RbKZnGe [Amm2], Sr substituting for K, 1 in 8
functional: r2SCAN meta-GGA
calculated maximum gap around the Fermi energy: 0.457 eV
calculated gap between the highest occupied and lowest unoccupied levels: 0.000 eV

gold monoiodide (AuI) [C2/m]
functional: HSE06+D3(BJ)
calculated maximum gap around the Fermi energy: 2.006 eV
calculated gap between the highest occupied and lowest unoccupied levels: 2.006 eV

Mg₆MnO₈ [Fm3̄m], magnesium-site sodium, 4.17% Na-doped
functional: HSE12
calculated maximum gap around the Fermi energy: 3.815 eV
calculated gap between the highest occupied and lowest unoccupied levels: 0.258 eV
total magnetization of the cell: 11 μB
largest atomic spin magnetic moment: 2.843 μB

RbMg₄Sb₃ [R3̄m], neutral rubidium monovacancy, supercell size: 32 atoms
functional: r²SCAN+D3(BJ)-ATM
calculated maximum gap around the Fermi energy: 0.970 eV
calculated gap between the highest occupied and lowest unoccupied levels: 0.000 eV

bixbyite In2O3 [Ia-3], Y substituting for In (site 2 of 2), 1 in 16
functional: DD-RSH-CAM
calculated maximum gap around the Fermi energy: 3.851 eV
calculated gap between the highest occupied and lowest unoccupied levels: 3.851 eV
experiment: undoped In2O3 (bixbyite, Ia-3): band gap 2.93 eV

niobium(V) oxybromide (NbOBr₃) [P4̄2₁m], neutral niobium monovacancy, supercell size: 40 atoms
functional: vdW-DF-C09
remark: doubtful
calculated maximum gap around the Fermi energy: 0.793 eV

geikielite (magnesium metatitanate) [R3̄], magnesium-site tellurium, 1 out of 8
functional: HSE06 hybrid DFT
calculated maximum gap around the Fermi energy: 2.374 eV
calculated gap between the highest occupied and lowest unoccupied levels: 0.225 eV
total magnetization of the cell: 2 μB
largest atomic spin magnetic moment: 0.408 μB
experiment: undoped MgTiO3 (geikielite, R-3): band gap 3.7 eV

o-hafnium dioxide [Pca2₁], oxygen-site bromine (3-fold site), 1 out of 16
functional: DD-r²SCANH
calculated maximum gap around the Fermi energy: 3.871 eV
calculated gap between the highest occupied and lowest unoccupied levels: 1.890 eV
total magnetization of the cell: 1 μB
largest atomic spin magnetic moment: 0.367 μB
experiment: undoped HfO2 (monoclinic, P21/c): band gap 5.7 eV

cubic hafnium(IV) nitride [I4̄3d], hafnium-site cobalt, 1 out of 12
functional: HSE06 hybrid DFT
remark: doubtful: a missing or small moment may come from starting with too little spin, or none
calculated maximum gap around the Fermi energy: 1.308 eV
calculated gap between the highest occupied and lowest unoccupied levels: 0.000 eV
total magnetization of the cell: 0.000 μB
largest atomic spin magnetic moment: 0.002 μB
experiment: undoped Hf3N4 (cubic (c-Hf3N4), I-43d): band gap 1.8 eV

MgZn7O8 [Cm], neutral Zn vacancy (site 5 of 7), 32-atom cell
functional: DFT-LDA
remark: doubtful: the moment doesn't fit the electron count, so bands are partly filled on this k-mesh
calculated maximum gap around the Fermi energy: 1.252 eV
calculated gap between the highest occupied and lowest unoccupied levels: 0.000 eV

Sb₂S₂Se [R3m], selenium-site oxygen, 1 out of 7
functional: HSE06+D3(BJ)
calculated maximum gap around the Fermi energy: 0.913 eV
calculated gap between the highest occupied and lowest unoccupied levels: 0.913 eV
experiment: Sb2S2Se (alloy, Pnma): band gap 1.42 eV (film, optical transmission)

K4H3Cl [Cmmm], S substituting for Cl, 1 in 8
functional: r²SCAN+rVV10
calculated maximum gap around the Fermi energy: 3.822 eV
calculated gap between the highest occupied and lowest unoccupied levels: 0.232 eV